Simulation summary

At the PET-OMAD-S (machine-learned potential) level, TiWPtCu in P4mm (remark: doubtful: the cell is unstable against strain in DFT) shows a Voigt–Reuss–Hill shear modulus of 57.92 GPa, a VRH-averaged elastic modulus E of 159.3 GPa, a C11 of 242.1 GPa, a C12 of 227.0 GPa, a C13 of 158.1 GPa and a C33 of 343.2 GPa. According to PET-OMAD-S (machine-learned potential), Cd₃ZnS₄ in P-4m2 has a Voigt–Reuss–Hill shear modulus of 19.95 GPa, a VRH-averaged elastic modulus E of 54.19 GPa, a C11 of 96.72 GPa, a C12 of 36.89 GPa, a C13 of 56.50 GPa and a C33 of 81.23 GPa. At the EAM (force field) level, AgCuTi₂ in P3m1 shows a Voigt–Reuss–Hill shear modulus of 33.75 GPa, a VRH-averaged elastic modulus E of 91.45 GPa, a C11 of 148.1 GPa, a C12 of 93.14 GPa, a C13 of 70.47 GPa and a C33 of 181.5 GPa. As measured, ZnO (P63mc) has a Young's modulus of 122 GPa (single crystal). As measured, ZnO (hexagonal, P63mc) has a shear modulus of 45 GPa (polycrystal, 293 K). According to GGA-PBEsol, rock salt zinc oxide has a Voigt–Reuss–Hill shear modulus of 69.21 GPa, a VRH-averaged elastic modulus E of 184.8 GPa, a C11 of 257.4 GPa, a C12 of 151.9 GPa and a C44 of 83.03 GPa. At the PET-MAD-S 1.6 (machine-learned potential) level, TiSnC₂ in P-4m2 shows a Voigt–Reuss–Hill shear modulus of 59.81 GPa, a VRH-averaged elastic modulus E of 158.0 GPa, a C11 of 263.7 GPa, a C12 of 64.56 GPa, a C13 of 120.2 GPa and a C33 of 188.9 GPa. As measured, ReB2 (P63/mmc) has a shear modulus of 273 GPa (hexagonal ReB2 type, 295 K, resonant ultrasound spectroscopy), a Young's modulus of 712 GPa (polycrystal, nanoindentation), a C11 of 674 GPa (hexagonal ReB2 type, 295 K, resonant ultrasound spectroscopy), a C12 of 192 GPa (hexagonal ReB2 type, 295 K, resonant ultrasound spectroscopy), a C13 of 185 GPa (295 K, resonant ultrasound spectroscopy) and a C33 of 1023 GPa (hexagonal ReB2 type, 295 K, resonant ultrasound spectroscopy). At the PET-OMAD-S (machine-learned potential) level, hexagonal ReB2 in P63/mmc shows a Voigt–Reuss–Hill shear modulus of 254.9 GPa, a VRH-averaged elastic modulus E of 605.6 GPa, a C11 of 586.9 GPa, a C12 of 129.8 GPa, a C13 of 158.1 GPa and a C33 of 910.2 GPa. According to SevenNet-0 (machine-learned potential), NbMoAlC in P-6m2 has a Voigt–Reuss–Hill shear modulus of 50.37 GPa, a VRH-averaged elastic modulus E of 136.8 GPa, a C11 of 238.6 GPa, a C12 of 138.0 GPa, a C13 of 120.3 GPa and a C33 of 218.8 GPa. According to PET-OMAD-S (machine-learned potential), Hf₃ZrN₄ in P-6m2 has a Voigt–Reuss–Hill shear modulus of 150.6 GPa, a VRH-averaged elastic modulus E of 374.1 GPa, a C11 of 454.7 GPa, a C12 of 153.8 GPa, a C13 of 121.9 GPa and a C33 of 468.3 GPa. Experimentally, Cu (Fm-3m) has a shear modulus of 45 GPa (fcc), a Young's modulus of 120 GPa (fcc), a C11 of 168.4 GPa (fcc), a C12 of 123 GPa (fcc, single crystal, 298 K), a C44 of 75.4 GPa (at room temperature, by averaging published measurements, on single crystals) and a Poisson's ratio of 0.35 (fcc, 293 K). At the PET-OMAD-S (machine-learned potential) level, fcc copper shows a Voigt–Reuss–Hill shear modulus of 51.65 GPa, a VRH-averaged elastic modulus E of 139.2 GPa, a C11 of 185.3 GPa, a C12 of 135.5 GPa, a C44 of 83.77 GPa and a VRH Poisson's ratio of 0.347. At the PET-OMat-S (machine-learned potential) level, TiWC in P3m1 shows a Voigt–Reuss–Hill shear modulus of 108.8 GPa, a VRH-averaged elastic modulus E of 280.8 GPa, a C11 of 424.6 GPa, a C12 of 116.0 GPa, a C13 of 134.9 GPa and a C33 of 389.4 GPa. Measurements on CaMgC2O6 (R-3) at ambient pressure find a C12 of 71 GPa (ultrasonic) and a C33 of 112.8 GPa (ultrasonic). Measurements on CaMgC2O6 (dolomite, R-3) at ambient pressure find a shear modulus of 45 GPa (isotropic polycrystal average), a Young's modulus of 116.6 GPa, a C11 of 205 GPa (298 K) and a C13 of 57.4 GPa (298 K). At the PET-OMAD-S (machine-learned potential) level, dolomite CaMgC₂O₆ (under an applied pressure of 4 GPa) shows a Voigt–Reuss–Hill shear modulus of 47.42 GPa, a VRH-averaged elastic modulus E of 124.8 GPa, a C11 of 229.5 GPa, a C12 of 88.05 GPa, a C13 of 77.39 GPa and a C33 of 125.9 GPa. At the PET-OMat-S (machine-learned potential) level, YGaN₂ in P3m1 shows a Voigt–Reuss–Hill shear modulus of 33.68 GPa, a VRH-averaged elastic modulus E of 92.44 GPa, a C11 of 169.6 GPa, a C12 of 91.14 GPa, a C13 of 97.90 GPa and a C33 of 173.5 GPa.